Within PBEsol, La2ScYO6 (space group P21/c) (remark: without LO-TO splitting) is found to have a highest zone-center phonon of 627 cm⁻¹. Within LDA, Ti3LaB (space group Pm-3m) (remark: without LO-TO splitting) is found to have a highest zone-center phonon of 551 cm⁻¹. InAlO3 (space group P6_3/mmc) was studied in PET-MAD-S 1.6 (machine-learned potential) (remark: without LO-TO splitting), where its highest zone-center phonon equals 799 cm⁻¹. Within optB88-vdW, rock salt InN (remark: without LO-TO splitting) is found to have a highest zone-center phonon of 242 cm⁻¹. Experimentally, InN (F-43m) has a highest zone-centre phonon of 457 cm⁻¹ (film, Raman scattering). Within PET-MAD-S 1.6 (machine-learned potential), PbCdS2 (space group R-3m) (remark: without LO-TO splitting) is found to have a highest zone-center phonon of 260 cm⁻¹. Within PBEsol, Na2SeO (space group P6_3mc) (remark: without LO-TO splitting) is found to have a highest zone-center phonon of 497 cm⁻¹. defect chalcopyrite ZnGa2Se4 (space group I-4) (+2% biaxial strain in the (001) plane) was studied in PBE (remark: without LO-TO splitting), where its highest zone-center phonon equals 235 cm⁻¹. In experiments on unstrained ZnGa2Se4 (I-4), the highest zone-centre phonon is 259 cm⁻¹ (room-temperature Raman). wurtzite LaN (space group P63mc) was studied in PBEsol (remark: without LO-TO splitting), where its highest zone-center phonon equals 379 cm⁻¹. Within PET-OMAD-S (machine-learned potential), Ta4C3N (space group Pm-3m) (remark: without LO-TO splitting) is found to have a highest zone-center phonon of 635 cm⁻¹. A 2D form of PtSe2 (on the lattice of PtS2) was studied in PBEsol (remark: without LO-TO splitting), where its highest zone-center phonon equals 241 cm⁻¹. Within PBE, orthorhombic tridymite (SiO2) (space group C222_1) (-1% biaxial strain in the (001) plane) (remark: without LO-TO splitting) is found to have a highest zone-center phonon of 1216 cm⁻¹. In the lab, unstrained SiO2 (P42/mnm) shows a highest zone-centre phonon of 966.2 cm⁻¹ (Raman). Within LDA, hexagonal NiS (+2% uniaxial strain along [1-100]) (remark: without LO-TO splitting) is found to have a highest zone-center phonon of 308 cm⁻¹. In experiments on unstrained NiS (R3m), the highest zone-centre phonon is 370 cm⁻¹ (Raman). Within PET-MAD-S 1.6 (machine-learned potential), a 2D form of ordered W0.5Mo0.5Se2 (-1% biaxial strain in its plane) (remark: without LO-TO splitting) is found to have a highest zone-center phonon of 341 cm⁻¹. Hf3NbO8 (space group I-42m) was studied in PBE (remark: without LO-TO splitting), where its highest zone-center phonon equals 682 cm⁻¹. Within PBEsol, Al2PAs (space group P3m1) (remark: without LO-TO splitting) is found to have a highest zone-center phonon of 412 cm⁻¹. Within PET-MAD-S 1.6+D3(BJ) (machine-learned potential), In3Ga3WO12 (space group R3) (remark: without LO-TO splitting) is found to have a highest zone-center phonon of 891 cm⁻¹. tetragonal BiOBr (+0.75% uniaxial strain along [100]) was studied in MACE-MPA-0+D3(BJ) (machine-learned potential) (remark: without LO-TO splitting), where its highest zone-center phonon equals 470 cm⁻¹. Cu3Au-type PaIr3 (+1.2% biaxial strain in the (001) plane) was studied in PBEsol (remark: without LO-TO splitting), where its highest zone-center phonon equals 170 cm⁻¹. Within LDA, w-BN (space group P6_3mc) (remark: without LO-TO splitting) is found to have a highest zone-center phonon of 1133 cm⁻¹. When BN (hexagonal, P63/mmc) is measured, the highest zone-centre phonon is 1370 cm⁻¹ (Lorentz oscillator parameters from literature infrared data). ordered InP0.5As0.5 (space group P-4m2) was studied in PET-OMAD-S (machine-learned potential) (remark: without LO-TO splitting), where its highest zone-center phonon equals 297 cm⁻¹. Within PET-MAD-S 1.6 (machine-learned potential), a 2D form of TaSnTe4 (remark: without LO-TO splitting) is found to have a highest zone-center phonon of 187 cm⁻¹. Within PET-MAD-S 1.6+D3(BJ) (machine-learned potential), Sc5AlN6 (space group C2/m) (remark: without LO-TO splitting) is found to have a highest zone-center phonon of 717 cm⁻¹. Within MACE-MPA-0 (machine-learned potential), MgGa2As2 (space group R-3m) (remark: without LO-TO splitting) is found to have a highest zone-center phonon of 237 cm⁻¹. Within PBEsol, CdMgSeTe (space group P4/mmm) (remark: without LO-TO splitting) is found to have a highest zone-center phonon of 208 cm⁻¹.